Simulation summary

When RhNi7 (space group Fm-3m) is calculated with GGA-PBEsol, the net magnetic moment μ is 0.7 μB per atom. When ScPt6Ag (space group P4/mmm) (under biaxial strain of +1.6% in the (001) plane, other dimensions fixed) is calculated with HSE06, the density of states within about 0.2 eV of the Fermi energy is 0.797 states/eV per atom, the elastic strain energy is 11.50 meV atom⁻¹ and the mean in-plane stress σ_∥ (positive = tensile) is 6.724 GPa. When Mo6InSi (space group P4/mmm) is calculated with r²SCAN, the density of states within about 0.2 eV of the Fermi energy is 0.825 states/eV per atom, the isotropic shear modulus μ (Hill approximation) is 66.37 GPa, the Young's modulus (Voigt–Reuss–Hill average) is 181.7 GPa, the elastic stiffness constant C11 is 324.5 GPa, the elastic stiffness constant C12 is 170.3 GPa and the elastic stiffness constant C13 is 199.3 GPa. We ran r²SCAN on LaNi4Al3 (space group R-3m) and found that its calculated E_gap is 0.0 eV. When ZrTaNbReS8 (space group Cm) is calculated with r2SCAN+D3(BJ), the volume is 19 Å^3/atom. When Ga2Al2N3P (space group Cm) (under uniaxial strain of +2% in the [001] direction) is calculated with r²SCAN, the density of states within about 0.2 eV of the Fermi energy is 0.025 states/eV per atom, the elastic strain energy is 3.350 meV atom⁻¹ and the applied uniaxial stress (σ > 0 for tension) is 4.245 GPa. We ran HISS on Ag2AuSb4 (space group C2/m) (biaxially strained by -0.5% in the (001) plane) and found that its calculated E_gap is 0.0 eV. When V2Ti2O7 (space group Fd-3m) is calculated with HSE06, the volume is 10 Å^3/atom. When TiCoNi2 (space group P4/mmm) (-2% biaxial strain in the (001) plane) is calculated with GGA-PBEsol, the lattice constant a is 3.432 Å, the unit-cell edge length c is 3.706 Å, the mass density is 8.526 g/cc, the average nearest-neighbor distance is 2.427 Å, the shortest Ti–neighbor distance in the first coordination shell is 2.427 Å and the maximum first-shell bond length around titanium is 2.526 Å. When C18H10Cl2O2S2 (space group P-1) (under 2 GPa pressure) is calculated with evGW0@PBEsol, the calculated E_gap is 2.8 eV. In the lab, C18H10Cl2O2S2 (P-1) at ambient pressure shows an optical gap of 2.08 eV (295 K, optical spectroscopy). When SrPbHgO2Cl2 (space group Cm) (using the BaPbHgO2Cl2 cell parameters) is calculated with GGA-PBEsol, the isotropic shear modulus μ (Hill approximation) is 9.03 GPa, the Young's modulus (Voigt–Reuss–Hill average) is 24.35 GPa, the VRH Poisson's ratio is 0.348, the longitudinal acoustic velocity (polycrystalline average) is 2.493 km s⁻¹ and the isotropic aggregate V_S is 1.204 km s⁻¹. We ran HISS on Nb3V2W3 (space group Immm) and found that its density of states within about 0.2 eV of the Fermi energy is 0.627 states/eV per atom. When MgSc2HfO6 (space group R3) is calculated with MACE-MPA-0 (machine-learned potential), the bulk modulus B is 154 GPa. We ran SevenNet-0 (machine-learned potential) on Y2FeAl4Ge2 (space group I4/mmm) (remark: without LO-TO splitting) and found that its highest Γ-point phonon frequency is 326 cm-1. When Sc4PtNi2In (space group R-3m) is calculated with r²SCAN, the enthalpy of formation is -0.7 eV/atom. We ran r²SCAN on AlWTiHf2N5 (space group Imm2) (under uniaxial strain of -1% in the [010] direction) and found that its density of states within about 0.2 eV of the Fermi energy is 0.357 states/eV per atom, its elastic strain energy is 1.781 meV atom⁻¹ and its applied uniaxial stress (σ > 0 for tension) is -5.652 GPa.